{"formula": "NbCo3Ni3Al", "sg": "Amm2", "case": "neutral Co vacancy (site 2 of 2), 32-atom cell", "xc": "r²SCAN", "density of states within about 0.4 eV of the Fermi level [states/eV per atom]": 0.750, "spin polarisation near the Fermi level [%]": -43.12, "net spin moment of the cell [μB]": 13.32, "largest spin moment on one atom [μB]": 1.342}
{"formula": "Tl2Cr2PbO8", "sg": "R-3m", "case": "Sn substituting for Cr, 1 in 4", "xc": "r²SCAN", "remark": "doubtful", "substitution energy [eV]": 5.40}
{"formula": "tetragonal ScHfCu", "sg": "I4mm, no. 107", "xc": "r²SCAN+SOC", "density of states within about 0.2 eV of the Fermi level [states/eV per atom]": 1.325, "mean Fermi velocity [10⁵ m/s]": 2.242}
{"formula": "monoclinic Ba2TiOF6", "sg": "Cc, no. 9", "case": "Br_F (site 2 of 6), 1-in-24 replacement", "xc": "LDA", "calculated widest gap near the Fermi level [eV]": 3.004, "calculated gap between filled and empty levels [eV]": 3.004}
{"formula": "Ruddlesden–Popper Sr3Ti2O7", "sg": "I4/mmm", "case": "Rb substituting for Sr (12-fold site), 1 in 6", "experimental value": "undoped Sr3Ti2O7 (I4/mmm): band gap 3.14 eV (powder, UV-visible diffuse reflectance)", "xc": "DD-r²SCANH", "calculated widest gap near the Fermi level [eV]": 3.003, "calculated gap between filled and empty levels [eV]": 0.000, "net spin moment of the cell [μB]": 1, "largest spin moment on one atom [μB]": 0.269}
{"formula": "tetragonal ordered Si0.5Ge0.5", "sg": "P4122, no. 91", "case": "(0 0 1) surface, H-passivated thin film, t = 9.7 Å", "xc": "LDA", "electron affinity [eV]": 3.59}
{"formula": "monoclinic Sr3PtPd8", "sg": "C2/m, no. 12", "case": "Cd_Pd (7-fold site), 1-in-24 replacement", "xc": "PET-OMat-S (machine-learned potential)", "substitution energy [eV]": -0.29}
{"formula": "rhombohedral Sc4IrCu2Al", "sg": "R-3m, no. 166", "xc": "r²SCAN", "calculated band gap [eV]": 0.00}
{"formula": "Ta2WAlC2", "sg": "P3m1", "xc": "N12", "density of states within about 0.4 eV of the Fermi level [states/eV per atom]": 0.415}
{"formula": "tetragonal MnAl3", "sg": "I4/mmm, no. 139", "case": "Pb_Al (site 1 of 2), 1-in-27 replacement", "xc": "r²SCAN", "remark": "doubtful: the average over energy may be far from the value at the Fermi level itself, and can even change the other way", "density of states within about 0.4 eV of the Fermi level [states/eV per atom]": 0.350, "spin polarisation near the Fermi level [%]": 20.78}
{"formula": "cubic TiSiO4", "sg": "F-43m, no. 216", "case": "neutral Li_i, pure-element reservoirs, 24-atom supercell", "xc": "SevenNet-0+D3(BJ) (machine-learned potential)", "formation energy [eV]": -0.05}
{"formula": "tetragonal MnPt7Ge2", "sg": "I4/mmm, no. 139", "case": "(1 0 0) surface, 5.9 Å thick layer", "xc": "HSE", "density of states within about 0.2 eV of the Fermi level [states/eV per atom]": 0.407, "spin polarisation near the Fermi level [%]": 1.97, "largest spin moment on one atom [μB]": 4.516}
{"formula": "tetragonal BaMgCuAs2", "sg": "I-4m2, no. 119", "case": "Li_Mg, 1-in-5 replacement", "xc": "BEEF-vdW", "density of states within about 0.4 eV of the Fermi level [states/eV per atom]": 0.475}
{"formula": "MgMnBi2S4Cl2", "sg": "C2/m", "case": "neutral Cl interstitial, 30-atom cell", "xc": "r²SCAN", "remark": "not the ground state", "calculated widest gap near the Fermi level [eV]": 0.899, "calculated gap between filled and empty levels [eV]": 0.000}
{"formula": "palmierite-type Ba3Nb2O8", "sg": "R-3m, no. 166", "case": "Hf_Nb, 1-in-4 replacement", "xc": "rVV10", "calculated widest gap near the Fermi level [eV]": 4.147, "calculated gap between filled and empty levels [eV]": 0.000}
{"formula": "NiAs-type CoS", "case": "(10-10) surface, 5.7 Å thick layer", "experimental value": "CoS (P63/mmc): work function 4.21 eV (powder, UPS)", "xc": "r²SCAN+rVV10", "work function [eV]": 5.41}
{"formula": "HfO2", "sg": "P42/nmc", "case": "Re substituting for Hf, 1 in 16", "xc": "LDA", "net spin moment of the cell [μB]": 1, "largest spin moment on one atom [μB]": 0.462}
{"formula": "tetragonal ScAsS", "sg": "P4/nmm, no. 129", "case": "(1 0 0) surface, 7.3 Å thick layer", "xc": "r²SCAN", "electron affinity [eV]": 4.37}
{"formula": "Y3Zn2Al7", "sg": "R-3m", "case": "neutral Al-on-Zn antisite, 48-atom cell", "xc": "r²SCAN", "remark": "doubtful", "density of states within about 0.4 eV of the Fermi level [states/eV per atom]": 0.328}
{"formula": "YNi4In", "sg": "F-43m", "case": "neutral Ni vacancy, 24-atom cell, from the pure elements", "xc": "GGA-PBEsol", "formation energy [eV]": 1.59}
{"formula": "LaZnPS", "sg": "R-3m", "case": "(11-20) surface, 8.6 Å film", "xc": "HSE", "electron affinity [eV]": 2.46}
{"formula": "triclinic Na2Te2AsPO10", "sg": "P1, no. 1", "xc": "LC-ωPBE", "remark": "doubtful: it includes the strain energy of another functional's geometry", "energy of mixing from NaTePO5 and NaTeAsO5 in the P-1 structure [meV/atom]": 4.558}
{"formula": "monoclinic ordered GeS0.25Se0.75", "sg": "Pm, no. 6", "case": "I_S (site 1 of 2), 1-in-4 replacement", "xc": "r²SCAN+rVV10", "substitution energy [eV]": 1.25}
{"formula": "triclinic TaTe4I", "sg": "P-1, no. 2", "case": "nanosheet, 1-layer slab", "xc": "HSE06+D3", "calculated smallest direct gap [eV]": 1.067}